{"formula": "ZrTi2SnS8", "case": "sheet, +2% biaxial strain in its plane", "xc": "PBEsol+SOC", "ionization energy [eV]": 6.31}
{"formula": "Al4TaTi", "sg": "Imma", "xc": "MACE-MPA-0 (machine-learned potential)", "bulk modulus [GPa]": 141}
{"formula": "NbTaN2", "sg": "P-6", "case": "+0.75% shear strain between [11-20] and [1-100]", "xc": "MACE-MPA-0 (machine-learned potential)", "energy relative to the unstrained cell [meV/atom]": 0.160, "shear stress [GPa]": 0.610}
{"formula": "Al2ScInN4", "sg": "P3m1", "xc": "PET-MAD-S 1.6 (machine-learned potential)", "volume [Å³/atom]": 12.7}
{"formula": "copper aluminum oxide", "sg": "P4mm", "xc": "r2SCAN+rVV10", "density of states within about 0.2 eV of the Fermi level [states/eV per atom]": 0.221, "mean Fermi velocity [10⁵ m/s]": 1.730}
{"formula": "tetragonal lanthanum oxychloride", "case": "+1.5% biaxial strain in the (100) plane", "xc": "LAK", "volume [Å³/atom]": 20.5, "lab value": "unstrained LaOCl (P4/nmm): volume = 19.47 Å³/atom (293 K, diffraction)"}
{"formula": "ScIn3O6", "sg": "R-3", "case": "R-3 order with 12% unlike pairs", "xc": "DFT (PBEsol)", "formation energy [eV/atom]": -2.15}
{"formula": "tantalum nitride", "sg": "P63/mmc", "case": "on the lattice of ZrN", "xc": "DFT (PBE)", "density of states within about 0.2 eV of the Fermi level [states/eV per atom]": 0.284}